Calculations on orthorhombic KSbCrO3 [Imm2] with MACE-MPA-0 (machine-learned potential) (remark: doubtful: it relaxed to a cell whose proportions differ from the given one's by over 8%; without LO-TO splitting) yield a highest Γ-point phonon frequency of 559 cm^-1.
Calculations on In<sub>2</sub>B<sub>2</sub>P<sub>3</sub>Sb [Cmm2] with GGA-PBE yield a formation enthalpy of 0.14 eV/atom.
With LDA, we obtain for ZnIn2P2Cl2 [R3m] a formation enthalpy of -0.36 eV/atom.
As measured, HfO2 (phase not stated) has a band gap of 6.0 eV (gate dielectric). With GGA-PBE, we obtain for o-HfO<sub>2</sub> [Pca2<sub>1</sub>] (under +4.5% shear between [100] and [010]) a calculated band-gap energy of 4.35 eV.
Calculations on ordered HgS<sub>0.5</sub>Te<sub>0.5</sub> [P-4m2] with GGA-PBEsol (remark: doubtful) yield an elastic tensor component C<sub>44</sub> of 14.33 GPa, a Poisson's ratio from the Hill-averaged bulk and shear moduli of 0.388, a longitudinal sound velocity v<sub>l</sub> (polycrystalline) of 2.896 km s⁻¹, an isotropic aggregate V<sub>S</sub> of 1.238 km s⁻¹ and a θ<sub>D</sub>^el of 134.2 K.
With rev-vdW-DF2, we obtain for NbSnS<sub>4</sub> [P-6m2] (remark: without LO-TO splitting) a highest Γ-point phonon frequency of 359 cm^-1.
Calculations on c-BN (under biaxial strain of -2% in the (001) plane) with CHGNet 0.3.0 (machine-learned potential) yield a strain energy E<sub>s</sub> of 7.709 meV per atom and a mean in-plane stress (negative in compression) of -11.26 GPa.
In the lab, MnBi (P63/mmc) shows a volume of 24.50 Å³/atom (diffraction). Calculations on MnBi [P63/mmc] with GGA-PBEsol yield a mean atomic volume of 21.6 Å³ per atom.
Calculations on CaNb<sub>2</sub>O<sub>6</sub> [Pbcn] (under biaxial strain of +1.5% in the (001) plane) with PBE0@PBE (remark: doubtful: the step to a band edge, which was taken from another method's bands, may not hold here) yield a calculated band-gap energy of 6.51 eV.
Calculations on ordered Ta<sub>0.5</sub>Nb<sub>0.5</sub>Sb [Cm] with WC yield a mean atomic volume of 21.1 Å³ per atom.
Calculations on PbMnI4 [R-3m, no. 166] (on the lattice of PbCdI4) with HSE yield a total magnetic moment per atom of 0.83 Bohr magnetons per atom.
With LDA, we obtain for AsSbSeTe<sub>2</sub> [R3m] (remark: without LO-TO splitting) a highest Γ-point phonon frequency of 202 cm^-1.
Calculations on CoCu<sub>2</sub>Sn [P-6m2] with GGA-PBEsol (remark: not the ground state) yield a mean atomic volume of 15.5 Å³ per atom.
With GGA-PBEsol, we obtain for Ru<sub>2</sub>N [P4<sub>2</sub>/mnm] a density of states within about 0.2 eV of the Fermi energy of 0.828 states/eV per atom.
With GGA-PBEsol, we obtain for MgZnSi<sub>2</sub>O<sub>6</sub> [R3] (under biaxial strain of +1% in the (10-10) plane) a strain energy E<sub>s</sub> of 1.931 meV per atom and a mean in-plane stress (negative in compression) of 3.764 GPa.
With PET-MAD-S 1.6 (machine-learned potential), we obtain for ordered Mg<sub>0.5</sub>Zn<sub>0.5</sub>Se [P6<sub>3</sub>mc] (under biaxial strain of +2.4% in the (0001) plane) a mean atomic volume of 25.3 Å³ per atom.
Calculations on HfZr<sub>2</sub>TiN<sub>4</sub> [Pmm2] (Pmm2 ordering, 62% unlike pairs) with PW91 yield a density of states within about 0.4 eV of the Fermi energy of 0.305 states/eV per atom.
With SevenNet-0 (machine-learned potential), we obtain for inverse spinel Fe<sub>3</sub>O<sub>4</sub> (under biaxial strain of -1.2% in the (001) plane) (remark: not the ground state) a strain energy E<sub>s</sub> of 1.266 meV per atom and a mean in-plane stress (negative in compression) of -1.526 GPa.
Calculations on NiCu<sub>2</sub> [Fm-3m] with EAM (force field) yield a minimum optical phonon frequency ω<sub>min</sub> at the Γ point (imaginary modes negative) of 178.1 cm^-1.
Calculations on Ge<sub>2</sub>Ga<sub>2</sub>Te<sub>5</sub> [R3m] (under biaxial strain of +1.5% in the (0001) plane) with LDA yield a mean atomic volume of 26.2 Å³ per atom.
Calculations on Ba2InTaO6 [P4/mmm] with PET-MAD-S 1.6 (machine-learned potential) (remark: without LO-TO splitting) yield a highest Γ-point phonon frequency of 754 cm^-1.
With LDA, we obtain for BaSrRu<sub>2</sub>O<sub>6</sub> [Imm2] (under biaxial strain of +2% in the (001) plane) a maximum first-shell bond length around ruthenium of 2.002 angstrom and an out-of-plane strain normal to (001) of -1.769 %.
As measured, ZrFe2 (Fd-3m) has a formation enthalpy of -75 kJ/mol (298.15 K, value recommended from a review of earlier thermodynamic measurements). With GGA-PBEsol, we obtain for C15 ZrFe2 [Fd-3m] (remark: doubtful: it includes the strain energy of another functional's geometry) a formation enthalpy of -0.32 eV/atom.
Calculations on ordered Hf<sub>0.5</sub>Zr<sub>0.5</sub>O<sub>2</sub> [P-4m2] (+2.4% (100) biaxial strain, out-of-plane dimension fixed) with GGA-PBE yield a mean nearest-neighbour (NN) spacing of 2.068 angstrom, a shortest bond length from Hf to its first coordination sphere of 2.058 angstrom and a maximum first-shell bond length around hafnium of 2.079 angstrom.
Calculations on SrAgSeH [P4/nmm] with PET-MAD-S 1.6 (machine-learned potential) yield a mean atomic volume of 20.0 Å³ per atom.
With GGA-PBE, we obtain for a free-standing 2D crystal of NbTe<sub>2</sub> a minimum optical phonon frequency ω<sub>min</sub> at the Γ point (imaginary modes negative) of 101.0 cm^-1.
With PBE+U, we obtain for Rb<sub>3</sub>Mn<sub>2</sub>VO<sub>8</sub> [P-3m1] a lattice parameter along the a axis of 5.732 angstrom and a c of 7.969 angstrom.
With PBEsol0, we obtain for ordered PbS<sub>0.5</sub>Se<sub>0.5</sub> [C2/m] (remark: doubtful: it includes the strain energy of another functional's geometry) an energy difference ΔE with respect to the C2/m ordered configuration of -2.042 meV per atom.
Calculations on NbMo<sub>2</sub>CrN<sub>4</sub> [P-6m2] with r²SCAN (remark: doubtful: it includes the strain energy of another functional's geometry) yield a formation enthalpy of -0.61 eV/atom.
With LAK, we obtain for Mg2LaNi9 [R-3m] (remark: doubtful) an electron spin polarization in an energy window around E<sub>F</sub> of -58.72 % and a largest single-site spin moment (m<sub>max</sub>) of 0.540 Bohr magnetons.
Calculations on Na<sub>3</sub>In [I4/mmm] (at 6 GPa) with GGA-PBEsol yield a mean atomic volume of 22.6 Å³ per atom.
With LDA, we obtain for ordered In<sub>1.5</sub>Ga<sub>0.5</sub>O<sub>3</sub> [R3] (remark: doubtful) a harmonic mean of the directional hole effective masses of 1.624 m₀.